DFT results

* MgAs2 [I4122]: SevenNet-0 (machine-learned potential) average volume per atom 24.8 Å³ per atom
* CsLi₂Cl₃ [Immm]: DFT-HSE06 average volume per atom 24.7 Å³ per atom
* Heusler AlRu₂Ti: DFT-r2SCAN average volume per atom 13.9 Å³ per atom
* VTl₃SeS₃ [R3m]: r²SCAN+SOC average volume per atom 27.8 Å³ per atom
* Sr4SbPBr2 [I-4m2], at 1 GPa: optB88-vdW average volume per atom 33.2 Å³ per atom
* In₆CdZn₂Y₃ [C2/m]: DFT-PBEsol average volume per atom 22.2 Å³ per atom
* InGa [P-6m2]: WC average volume per atom 22.1 Å³ per atom
* WPtBaO₆ [P312]: DFT-PBEsol average volume per atom 15.1 Å³ per atom
* ZnNa₂SiSe₄ [I-42m]: N12 average volume per atom 22.2 Å³ per atom
* W₂InCuO₈ [C2/c]: DFT-r2SCAN average volume per atom 11.6 Å³ per atom; vs measured: volume = 11.68 Å³/atom (diffraction)
* Mn₂VSi [Fm-3m], at 7.5 GPa: DFT-r2SCAN average volume per atom 10.8 Å³ per atom
* 2H-WS₂: rev-vdW-DF2 average volume per atom 18.0 Å³ per atom; vs measured: volume = 17.68 Å³/atom (diffraction)
* GeSi2 [P-3m1], +0.5% biaxial strain in the (0001) plane: Tersoff (force field) average volume per atom 21.0 Å³ per atom
* Zn₄Cd₂SeS₅ [P1], +3% uniaxial strain along [001]: DFT-r2SCAN average volume per atom 22.1 Å³ per atom
* Sn₂C [I-4m2]: DFT-HSE06 average volume per atom 21.7 Å³ per atom
* AlP [P42/mnm], +1.5% biaxial strain in the (100) plane: SevenNet-0 (machine-learned potential) average volume per atom 21.5 Å³ per atom